Computed values

Ga$_{2}$AlP$_{3}$ in Cc by r2SCAN → theoretical largest spacing between adjacent energy levels near the Fermi level 1.912 eV, theoretical E$_{gap}$ (HOMO-LUMO) 1.912 eV
K$_{2}$NaCoN$_{6}$O$_{12}$ in Fm$\bar{3}$ by SCAN+rVV10 → theoretical largest spacing between adjacent energy levels near the Fermi level 3.087 eV, theoretical E$_{gap}$ (HOMO-LUMO) 3.087 eV
ordered CuAlS$_{0.5}$Te$_{1.5}$ in C2, point defect Cl$_{\mathrm{Te}}$ (site 1 of 2), 1/12 substitution by HSE06 → theoretical largest spacing between adjacent energy levels near the Fermi level 1.873 eV, theoretical E$_{gap}$ (HOMO-LUMO) 0.000 eV
ordered Hg$_{0.25}$Zn$_{0.75}$O in Pmn2$_{1}$ by MS0 → theoretical largest spacing between adjacent energy levels near the Fermi level 0.814 eV, theoretical E$_{gap}$ (HOMO-LUMO) 0.030 eV
ordered In$_{1.5}$Al$_{1.5}$BN$_{4}$ in Cmm2, neutral point defect Vac$_{\mathrm{N}}$ (site 4 of 4), 32 atoms per supercell by M06-2X (remark: doubtful: a hybrid seldom loses a moment, so this one has probably kept a false state from its start) → theoretical largest spacing between adjacent energy levels near the Fermi level 2.062 eV, theoretical E$_{gap}$ (HOMO-LUMO) 0.000 eV, total magnetic moment per cell 0.000 Bohr magnetons, maximum local spin moment 0.000 Bohr magnetons
stannite Cu2CdSnS4 in I-42m, Mo substituting for Sn, 1 in 5 by mBJ → theoretical largest spacing between adjacent energy levels near the Fermi level 0.686 eV, theoretical E$_{gap}$ (HOMO-LUMO) 0.686 eV [lab value: undoped Cu2CdSnS4 (I-42m): band gap 1.41 eV]
FeAs$_{2}$O in Pmc2$_{1}$, neutral point defect Vac$_{\mathrm{O}}$, 32 atoms per supercell by GW (G0W0@r2SCAN) → theoretical largest spacing between adjacent energy levels near the Fermi level 0.778 eV, theoretical E$_{gap}$ (HOMO-LUMO) 0.778 eV
Na$_{2}$PtSe$_{2}$ in Cmc2$_{1}$ by HSE06 → theoretical largest spacing between adjacent energy levels near the Fermi level 1.831 eV, theoretical E$_{gap}$ (HOMO-LUMO) 1.831 eV
triclinic RbSnSe2S in P-1, No. 2, Te atom occupying a S lattice site, dopant: Te, 25% by r2SCAN → theoretical largest spacing between adjacent energy levels near the Fermi level 1.439 eV, theoretical E$_{gap}$ (HOMO-LUMO) 1.439 eV
H$_{3}$OBr, neutral point defect Vac$_{\mathrm{H}}$ in a sheet, 35 atoms per supercell by LDA → theoretical largest spacing between adjacent energy levels near the Fermi level 7.225 eV, theoretical E$_{gap}$ (HOMO-LUMO) 0.617 eV
InSiTe$_{3}$ in P$\bar{3}$1m, point defect Be$_{\mathrm{In}}$, 1/6 substitution by HSE06+D3(BJ) → theoretical largest spacing between adjacent energy levels near the Fermi level 0.616 eV, theoretical E$_{gap}$ (HOMO-LUMO) 0.000 eV
CaCu$_{2}$SiS$_{4}$ in I$\bar{4}$2m, point defect Pd$_{\mathrm{Cu}}$, 1/8 substitution by DD-r2SCANH (remark: doubtful) → theoretical largest spacing between adjacent energy levels near the Fermi level 1.472 eV
LuTlS2 in R-3m, In substituting for Tl, 1 in 7 by WC → theoretical largest spacing between adjacent energy levels near the Fermi level 0.982 eV, theoretical E$_{gap}$ (HOMO-LUMO) 0.982 eV
α-PbO2 in Pbcn, Mg substituting for Pb, 25% Mg by r2SCAN → theoretical largest spacing between adjacent energy levels near the Fermi level 0.735 eV, theoretical E$_{gap}$ (HOMO-LUMO) 0.000 eV [lab value: undoped PbO2 (β, P42/mnm): optical gap 1.7 eV]
Ca$_{3}$SiO in Imma, point defect S$_{\mathrm{O}}$, doped with 12.5% sulfur by HSE06 → theoretical largest spacing between adjacent energy levels near the Fermi level 0.801 eV, theoretical E$_{gap}$ (HOMO-LUMO) 0.801 eV [lab value: undoped Ca3SiO (Imma): band gap 0.87 eV (powder, diffuse reflectance)]
sodium lanthanum titanate (NaLaTi$_{2}$O$_{6}$) in Pmn2$_{1}$, neutral point defect Vac$_{\mathrm{O}}$ (site 2 of 4), 40 atoms per supercell by DD-RSH-CAM → theoretical largest spacing between adjacent energy levels near the Fermi level 3.103 eV, theoretical E$_{gap}$ (HOMO-LUMO) 0.000 eV, maximum local spin moment 0.144 Bohr magnetons
LiCa$_{2}$TcH$_{6}$ in Fm$\bar{3}$m, neutral point defect O$_{\mathrm{i}}$, 40 atoms per supercell by r2SCAN → theoretical largest spacing between adjacent energy levels near the Fermi level 2.033 eV, theoretical E$_{gap}$ (HOMO-LUMO) 2.033 eV
Ca6GeO8 in Fm-3m, neutral O vacancy (5-fold site), 30-atom cell by DD-RSH-CAM → theoretical largest spacing between adjacent energy levels near the Fermi level 4.386 eV, theoretical E$_{gap}$ (HOMO-LUMO) 4.386 eV
Ag4CdGe2S7 in Cc by HSE06 → theoretical largest spacing between adjacent energy levels near the Fermi level 1.862 eV, theoretical E$_{gap}$ (HOMO-LUMO) 1.862 eV
ordered In$_{0.4}$Al$_{0.6}$P$_{0.2}$Sb$_{0.8}$ in Imm2, point defect Sn$_{\mathrm{Sb}}$ (site 2 of 4), 1/20 substitution by HSE06 → theoretical largest spacing between adjacent energy levels near the Fermi level 0.608 eV, theoretical E$_{gap}$ (HOMO-LUMO) 0.000 eV
K$_{2}$TiS$_{3}$ in C2/c, neutral point defect Vac$_{\mathrm{S}}$ (6-fold site), 24 atoms per supercell by B3PW91 → theoretical largest spacing between adjacent energy levels near the Fermi level 1.903 eV, theoretical E$_{gap}$ (HOMO-LUMO) 1.333 eV
MgV$_{2}$P$_{2}$O$_{10}$ in C2/m by PBEsol → theoretical largest spacing between adjacent energy levels near the Fermi level 1.962 eV, theoretical E$_{gap}$ (HOMO-LUMO) 0.616 eV
Mg$_{3}$Zn$_{4}$Se$_{7}$ in R3m, point defect Bi$_{\mathrm{Se}}$ (site 7 of 7), 1/21 substitution by HSE06 → theoretical largest spacing between adjacent energy levels near the Fermi level 0.640 eV, theoretical E$_{gap}$ (HOMO-LUMO) 0.640 eV, total magnetic moment per cell 1 Bohr magnetons, maximum local spin moment 0.335 Bohr magnetons
CsLaCdTe$_{3}$ in Cmcm, neutral point defect Vac$_{\mathrm{Cd}}$, 36 atoms per supercell by HSE12 → theoretical largest spacing between adjacent energy levels near the Fermi level 1.973 eV, theoretical E$_{gap}$ (HOMO-LUMO) 1.973 eV